compound & space group & system & theory & remark & result & expt. \\
\hline
MnP-type platinum silicide & - & (100) slab, 5.6 Å film & optB88-vdW & - & work function 5.15 eV & PtSi (Pnma): work function = 5.4 eV (300 K) \\
TaSSe & P63mc & neutral S vacancy, 24-atom cell, from the pure elements & SevenNet-0 (machine-learned potential) & doubtful: it includes the strain energy of another functional's geometry & defect formation energy 2.58 eV & - \\
tetragonal SnHfO$_4$ & I4$_1$md, tetragonal & (110) slab, 9.7 Å film & revTPSS & doubtful: it includes the strain energy of another functional's geometry & surface energy 1.34 J/m2 & - \\
monoclinic ordered Cd$_{0.25}$Hg$_{0.125}$Zn$_{0.625}$S & Pm, monoclinic & - & PET-OMat-S (machine-learned potential) & - & volume 22.4 Å³/atom & - \\
rhombohedral zinc tin antimonide (ZnSnSb$_2$) & R3m, rhombohedral & - & MACE-MPA-0 (machine-learned potential) & - & energy of formation -0.03 eV/atom & - \\
HfZrO4 & P-4m2 & Bi substituting for Hf, 12.5% Bi & GGA-PBEsol & - & lattice constant a 3.593 Å; lattice constant c 5.205 Å; mean distance from the doped site to its 4 nearest neighbours 2.190 Å; change in volume per atom 1.598 % & - \\
monoclinic Ga$_3$Te$_2$Se & Cm, monoclinic & free-standing 2D crystal, 2 layers & PBE+D3(BJ) & - & calculated smallest direct gap 1.401 eV & Ga3Te2Se (alloy, C2/m): band gap = 1.78 eV (nanostructure, room-temperature photoluminescence) \\
orthorhombic ordered Mg$_{0.8}$Cd$_{0.2}$O & Immm, orthorhombic & - & GGA-PBE & - & mean electron mass 0.31 m_e & - \\
monoclinic ordered GeSe$_{0.5}$Te$_{0.5}$ & P2$_1$/m, monoclinic & free-standing 2D crystal, 1 layer & rev-vdW-DF2 & - & mean distance to the nearest neighbour 2.653 Å; height between the outermost atoms 8.774 Å; lattice constant a 4.086 Å; lattice constant b 4.288 Å & - \\
tetragonal V$_5$S$_4$ & I4/m, tetragonal & Se$_{S}$ center, 1 in 12 & r²SCAN & - & lattice constant a 8.958 Å; lattice constant c 3.182 Å; mean distance from the doped site to its 6 nearest neighbours 2.497 Å; change in volume per atom 1.067 % & - \\
alpha-cristobalite silica & P4$_1$2$_1$2, tetragonal & - & LDA & - & volume 13.8 Å³/atom & volume = 14.36 Å³/atom (301 K, diffraction) \\
RbKHgO2 & Cmcm & - & GGA-PBE & - & mean electron mass 0.80 m_e & - \\
GeAsSe & - & neutral Ge vacancy (site 1 of 2) in a sheet, 24-atom cell & GGA-PBEsol & - & calculated widest gap near the Fermi level 0.630 eV; calculated gap between filled and empty levels 0.630 eV & - \\
Heusler Ni$_2$MnSn & Fm$\bar{3}$m, cubic & (110) slab, 8.6 Å film & WC & - & work function 4.30 eV & - \\
rhombohedral Hf$_3$S$_5$Se & R3, rhombohedral & - & GGA-PBEsol & doubtful: it includes the strain energy of another functional's geometry & energy of formation -1.56 eV/atom & - \\
hexagonal MoSSe & P6$_3$mc, hexagonal & free-standing 2D crystal, 2 layers & PBE+D3(BJ) & doubtful & electron affinity 4.94 eV & - \\